Crystal; Space group; Case; experiment; Theory; Remark; Result
orthorhombic AgCuIn2Ni2; Amm2, no. 38; -; -; MACE-MPA-0 (machine-learned potential); -; compression modulus 84 GPa
monoclinic Ge2I6Sr; C2/m, no. 12; -2% equibiaxial strain in (001); -; GW (G₀W₀@r²SCAN); -; calculated energy band gap 3.39 eV
orthorhombic Al2In3P3Sb2; Imm2, no. 44; uniaxially strained by +1% along [100]; -; GW (G₀W₀@HSE06); -; calculated energy band gap 1.29 eV
monoclinic BaCs2Se4Zn2; C2/m, no. 12; -; -; r²SCAN; -; "modulus of rigidity (Hill average) 12.42 GPa; Young's modulus E in the Hill approximation 30.66 GPa; isotropic Poisson ratio (VRH) 0.234; vL (polycrystal) 2.764 km s⁻¹; speed of sound (shear waves, polycrystal) 1.629 km s⁻¹"
CrRhPtPd; P4mm; -1.5% biaxial strain in the (100) plane; -; PBEsol; -; magnetization M 0.00 μB/atom
Ni3Zn; I4/mmm; -; -; optB86b-vdW; -; "mean carrier speed at the Fermi energy 1.942 10⁵ m/s; spin polarization ratio near the Fermi energy -55.29 %; largest local magnetic moment (spin contribution) 0.411 Bohr magnetons"
MnPdO4; C2/m; -; -; r²SCAN+D3(BJ); -; "length of lattice vector a 10.09 Å; b lattice parameter 2.940 Å; c 5.132 Å; ρ_calc 5.692 g/cc; nearest-neighbor distance averaged over all atoms 1.925 Å; β angle of the conventional unit cell 120.2 deg"
wurtz-stannite Ag2GeHgS4; -; -; -; r²SCAN; -; average electron effective mass 0.12 mₑ
MoP; P-6m2; -; -; PBEsol; -; "density of electronic states g(E) within roughly 0.2 eV on either side of the Fermi level 0.387 states/eV per atom; mean carrier speed at the Fermi energy 6.268 10⁵ m/s"
Sn2PbCdTe4; Cmmm; -; -; PET-OMat-S (machine-learned potential); -; "modulus of rigidity (Hill average) 18.06 GPa; Young's modulus E in the Hill approximation 47.44 GPa; isotropic Poisson ratio (VRH) 0.314; vL (polycrystal) 3.121 km s⁻¹; speed of sound (shear waves, polycrystal) 1.626 km s⁻¹; θD from the mean sound velocity 169.8 K"
monoclinic Cd4GeO8Si; P2/m, no. 10; +0.8% equibiaxial strain in (010); -; evGW0@r²SCAN; -; calculated energy band gap 2.12 eV
monoclinic Co6PdPtZr8; P2/m, no. 10; -; -; PBEsol; doubtful; compression modulus 148 GPa
tetragonal N2NbTi; P4/mmm, no. 123; -1.6% equibiaxial strain in (001); -; HSE06; -; calculated energy band gap 0.00 eV
orthorhombic Al5Co2Ni2Pt; Amm2, no. 38; -; -; r²SCAN; -; "density of electronic states g(E) within roughly 0.2 eV on either side of the Fermi level 0.396 states/eV per atom; spin polarization ratio near the Fermi energy -11.54 %; largest local magnetic moment (spin contribution) 0.966 Bohr magnetons"
CoPt2Pd2; I4/mmm; at 15 GPa; -; r²SCAN; -; magnetization M 0.73 μB/atom
monoclinic C14H24Sn2; C2/m, no. 12; -; -; M05-2X; -; calculated energy band gap 8.40 eV
tetragonal AuSn4; I41/a, no. 88; -; AuSn4 (Aea2): formation enthalpy -39.5 kJ/mol, or -0.08188 eV/atom (solution calorimetry); SCAN+rVV10; doubtful: it includes the strain energy of another functional's geometry; E_form 0.00 eV per atom
orthorhombic Cu3Mo4; Fmmm, no. 69; -; -; EAM (force field); doubtful: it relaxed to a cell whose proportions differ from the given one's by over 8%; softest optical mode frequency at q = 0 (negative if unstable) 41.37 cm⁻¹
L10 iron platinum; -; -; ordered moment 2.8 μB (for Fe, by neutron diffraction, on a bulk sample); PBEsol+SOC; -; "density of electronic states g(E) within roughly 0.2 eV on either side of the Fermi level 0.663 states/eV per atom; largest local magnetic moment (spin contribution) 2.811 Bohr magnetons; maximum magnitude of the site-projected orbital moment 0.062 Bohr magnetons"
In3GaAl2As6; Cm; -; -; vdW-DF-cx; -; "directional harmonic mean hole mass ⟨1/mh*⟩⁻¹ 0.070 mₑ; 50th-percentile optical transition energy 3.326 eV"
rhombohedral PPt; R-3m, no. 166; -4.5% equibiaxial strain in (0001); -; optB88-vdW; -; "density of electronic states g(E) within roughly 0.2 eV on either side of the Fermi level 0.443 states/eV per atom; mean carrier speed at the Fermi energy 7.017 10⁵ m/s"
orthorhombic Al5Sb3Se3; Pmm2, no. 25; uniaxially strained by +1.6% along [010]; -; r²SCAN; -; average electron effective mass 0.25 mₑ
V5W2Cr; I4/mmm; at 6 GPa; -; r²SCAN; -; density of electronic states g(E) within roughly 0.2 eV on either side of the Fermi level 1.060 states/eV per atom
trigonal HfTe6VW; P3m1, no. 156; -; -; optB88-vdW; -; "density of electronic states g(E) within roughly 0.2 eV on either side of the Fermi level 0.518 states/eV per atom; spin polarization ratio near the Fermi energy 45.03 %; largest local magnetic moment (spin contribution) 1.577 Bohr magnetons"